When the (100) orthorhombic HfGeO4 surface [Cmmm] (6.5 Å thick film) is calculated with HSE06@PBE, the calculated band-gap energy is 3.4 eV. We ran PBE on the (110) B2 ScAg surface (12.0 Å thick film) and found that its WF is 3.6 eV. When a sheet of W2Se3Te [C2/m] (1 layer) is calculated with LDA (remark: doubtful), the electron affinity χ is 3.9 eV. We ran PBE on trigonal MnFeTe2 [P-3m1] (remark: doubtful) and found that its DOS within ~0.2 eV of E_F is 0.461 states/eV per atom and its near-E_F spin polarization is 39.11 %. We ran PET-MAD-S 1.6 (machine-learned potential) on the (001) monoclinic Zn2As3I surface [C2/c] (3.9 Å thick film) and found that its γ_surf is 0.4 J m-2. When a neutral missing magnesium atom in cubic Mg3NH3 [Pm-3m] (56-atom supercell) is calculated with PBEsol (remark: doubtful: the moment doesn't fit the electron count, so bands are partly filled on this k-mesh), the calculated largest eigenvalue gap in the neighborhood of the Fermi level is 2.876 eV and the calculated occupied-unoccupied gap is 0.000 eV. When a neutral Ge interstitial in GeC [P-6m2] (36-atom cell) is calculated with PBEsol, the largest displacement of a host atom is 2.111 angstrom. We ran PBE on ZrTiSi4 [F222] and found that its formation energy from the elements is -0.5 eV/atom. When a sheet of ZrTiSe4 [P2/m] (4 layers) is calculated with LDA (remark: doubtful), the DOS within ~0.2 eV of E_F is 0.210 states/eV per atom. We ran LDA on SnBiSbTe4 [C2/m] and found that its DOS within ~0.4 eV of E_F is 0.426 states/eV per atom. When the neutral hafnium self-interstitial in monoclinic Hf2TiNiSi8 [Pm] (24-atom supercell) is calculated with PBEsol, the DOS within ~0.4 eV of E_F is 0.386 states/eV per atom. When an atomically thin sheet of orthorhombic SnMoS4 [Pmmn] (2L) is calculated with r²SCAN+rVV10, the WF is 6.1 eV. When the (100) surface of Cd2SSe [Pmn21] (4.2 Å film) is calculated with HSE06@PBE, the ionisation energy is 6.6 eV. When rocksalt GdN is calculated with PET-OMat-S (machine-learned potential), the atomic volume is 16 Å³/atom. In experiments on it, the volume is 15.62 Å³/atom (diffraction). When rhombohedral In8Sb3PAs4 [R3m] is calculated with PET-OMAD-S (machine-learned potential), the mixing enthalpy with respect to R3m In2PAs and R3m In2SbAs is 8.401 meV/atom. We ran PBEsol on ScInGa3AlN6 [Cm] and found that its mixing enthalpy with respect to Cm In2Ga3AlN6 and Cm Sc2Ga3AlN6 is -8.306 meV/atom.